DFT results

[hybrid DFT (HSE06)] Rb2FrBr3 (space group P-3m1): calculated band gap = 5.21 eV
[r2SCAN+rVV10] Pb2TeSe4S2 (space group C2): calculated band gap = 0.00 eV
[DFT (PBEsol)] LuCu2 (space group Fd-3m), on the lattice of LuIr2: average DOS within approximately ±0.2 eV of the Fermi level = 0.728 states/eV per atom, unscreened plasma energy averaged over polarisation directions = 5.282 eV, direction-averaged resistivity scaling figure of merit (ρ_0λ) = 8.692 10⁻¹⁶ Ω m²
[r2SCAN+SOC] InAl2Y6Mg3 (space group Immm), sheared by +1.5% between the [010] and [001] axes: average DOS within approximately ±0.4 eV of the Fermi level = 0.575 states/eV per atom
[DFT (PBEsol)] Al3PAs2 (space group P3m1): long-wavelength refractive index n_∞ averaged over polarisation directions = 3.019, double refraction (n_e − n_o) = -0.004
[r2SCAN50] rock-salt zinc monoxide: volume per atom = 9.4 Å³ per atom; vs expt.: ZnO (P63mc): volume = 11.90 Å³/atom (293 K, diffraction)
[hybrid DFT (HSE06)] VGaLi2O4 (space group I-4): total magnetic moment per atom = 0.25 μB per atom
[optPBE-vdW] FePd2Cu (space group P4/mmm), -0.75% uniaxial strain along [001]: average DOS within approximately ±0.2 eV of the Fermi level = 0.723 states/eV per atom, avg. Fermi velocity v_F = 4.157 10⁵ m/s, spin polarization around the Fermi energy = -58.86 %, maximum local spin moment = 3.018 μB, E(ε) − E(0) = 0.163 meV per atom, uniaxial normal stress (compression negative) = -0.375 GPa